Computed values

compound & symmetry & method & result & experiment \\
\hline
LaIrO$_{3}$ & Pnma & HSE06 & theoretical least direct gap 2.34 eV; theoretical band gap with spin-orbit coupling 2.19 eV; density 10.01 g/cm³; energy above competing phases 27 meV/atom & - \\
NiTi$_{2}$O$_{5}$ & Cmcm & HSE06 & theoretical least direct gap 3.40 eV; density 4.34 g/cm³; energy above competing phases 25 meV/atom & - \\
HgBe$_{2}$Te$_{3}$ & Imm2 & r2SCAN+rVV10 & theoretical least direct gap 1.65 eV & - \\
Sr$_{6}$O$_{5}$S & C2/m & HSE06 & theoretical least direct gap 4.45 eV; theoretical band gap with spin-orbit coupling 4.28 eV & - \\
2H-MoSe$_{2}$ & - & HSE06 & theoretical least direct gap 1.81 eV; theoretical band gap with spin-orbit coupling 1.57 eV & smallest direct gap = 1.54 eV (spectroscopic ellipsometry), band gap = 1.16 eV (2H, single crystal, 300 K, FTIR transmission) \\
La$_{2}$W$_{2}$O$_{9}$ & Pbcn & HSE06 & theoretical least direct gap 3.70 eV & - \\
dolomite-type BaSn(BO$_{3}$)$_{2}$ & - & HSE06 & theoretical least direct gap 6.00 eV; theoretical band gap with spin-orbit coupling 5.72 eV & - \\
Tl$_{3}$InTiGeO$_{10}$ & P2$_{1}$/m & HSEsol & theoretical least direct gap 2.00 eV; theoretical band gap with spin-orbit coupling 1.85 eV; density 8.79 g/cm³; energy above competing phases 14 meV/atom & - \\
K$_{31}$Ga$_{11}$Te$_{12}$ & P3 & HSE06 & theoretical least direct gap 1.02 eV; theoretical band gap with spin-orbit coupling 0.96 eV & - \\
VO & Pmmn & r2SCAN & theoretical least direct gap 1.92 eV & - \\
LiCuO$_{2}$ & C2/m & HSEsol & theoretical least direct gap 2.85 eV; density 4.73 g/cm³; energy above competing phases 20 meV/atom & - \\
La2ZnO4 & I4/mmm & HSE06 & theoretical least direct gap 2.98 eV; theoretical band gap with spin-orbit coupling 2.12 eV & - \\